Simulation summary

r²SCAN predicts that BaLuPd₂P₂ (No. 164) has an electrical resistivity at 300 K of 21.5 uOhm cm. GGA-PBEsol predicts that ZrTiC (No. 189) has an electrical resistivity at 300 K of 64.8 uOhm cm. GGA-PBEsol gives Sc₄CS₂ (No. 65) an electrical resistivity at 300 K of 25.9 uOhm cm. r²SCAN predicts that LaNi₂P₂ (No. 139) has an electrical resistivity at 300 K of 32.2 uOhm cm. Measurements on LaNi2P2 (I4/mmm) find a resistivity of 152 μΩ cm (polycrystal, 300 K, four-probe ac). GGA-PBEsol gives LiRhAl2 (Fm-3m) an electrical resistivity at 300 K of 8.5 uOhm cm. r²SCAN gives TiNbP₂ (No. 164) (in the TiWP₂ lattice) an electrical resistivity at 300 K of 26.1 uOhm cm. GGA-PBEsol predicts that BaSrPdAl (No. 160) has an electrical resistivity at 300 K of 60.6 uOhm cm. GGA-PBEsol predicts that PtRh2 (P-3m1) has an electrical resistivity at 300 K of 6.7 uOhm cm. r²SCAN gives Y₂ZrAl₆ (No. 191) (in the Sc₂ZrAl₆ lattice) an electrical resistivity at 300 K of 12.4 uOhm cm. GGA-PBEsol gives C54 TiSi₂ (No. 70) (-0.8% (100) biaxial strain) an electrical resistivity at 300 K of 10.3 uOhm cm. Measurements on unstrained TiSi2 (C54, Fddd) find a resistivity of 18 μΩ cm. r²SCAN predicts that V₃B₄ (No. 71) (in the Ti₃B₄ lattice) has an electrical resistivity at 300 K of 21.3 uOhm cm. GGA-PBEsol predicts that Ru₂Ga₂Ge (No. 164) has an electrical resistivity at 300 K of 26.0 uOhm cm.